Simulation summary

Within HSE06 hybrid DFT, MnZr6Te2 (P-62m) ((10-10) in-plane biaxial strain of +3%) is found to have a net moment of 0.28 μB/atom.
PtS2 (Pa-3) was studied in rVV10, where its density of states within about 0.4 eV of the Fermi level equals 0.736 states/eV per atom, its shear modulus (Hill average) equals 41.49 GPa, its Young's modulus (Hill average) equals 112.1 GPa, its energy relative to the octahedral (1T) structure equals 237.5 meV/atom, its Poisson's ratio (Hill average) equals 0.350 and its longitudinal speed of sound in a polycrystal equals 4.716 km/s.
Within r2SCAN+rVV10, ReWS3Te (P3m1) is found to have a net moment of 0.10 μB/atom.
Within GGA-PBEsol, Co3Fe5 (C2/m) ((001) biaxial strain, ε∥ = +2.4%, ε⊥ = 0) (remark: doubtful) is found to have an energy relative to the unstrained cell of 18.61 meV/atom.
Within r2SCAN+rVV10, SrO (P4/nmm) is found to have a mean electron mass of 0.41 m_e. In the lab, SrO (Fm-3m) shows an electron mass of 0.77 m_e (polaron, Hall mobility).
InGaSe2 (R3m) (+1.5% uniaxial strain along [1-100]) was studied in DFT-LDA (remark: doubtful: the gap is so narrow that the bands may be crossed or inverted), where its calculated smallest direct gap equals 0.123 eV.
Within GGA-PBEsol, PbGe2Te3 (P-3m1) is found to have an elastic constant C13 of 37.02 GPa, an elastic constant C33 of 85.12 GPa, an elastic constant C44 of 58.39 GPa, a Poisson's ratio (Hill average) of 0.204, a longitudinal speed of sound in a polycrystal of 3.785 km/s and a transverse speed of sound in a polycrystal of 2.307 km/s.
Within r2SCAN meta-GGA, GaAl3O6 (R-3) (on the lattice of InAl3O6) is found to have a calculated band gap of 4.54 eV. As measured, GaAl3O6 (alloy, R-3c) has a band gap of 7.88 eV (film, XPS energy-loss onset).
Al2Cu4Ni (R3m) ((0001) in-plane biaxial strain of +0.75%) was studied in GGA-PBE, where its lattice constant a equals 2.703 Å, its lattice constant c equals 42.72 Å, its density equals 6.762 g/cm³, its mean distance to the nearest neighbour equals 2.542 Å, its shortest distance from Ni to its first shell of neighbours equals 2.457 Å and its longest distance from Ni to its first shell of neighbours equals 2.703 Å.
TiZrSn2O6 (P4mm) was studied in mBJ, where its hole mass (harmonic mean over directions) equals 0.606 m_e.
Within rigid-ion Morse (force field), Zn3MgO4 (P-43m) (uniaxial strain ε = -1.5% along [001]) is found to have a volume of 11.7 Å³/atom.
MoHfO4 (Pc) was studied in WC, where its density of states within about 0.4 eV of the Fermi level equals 0.390 states/eV per atom.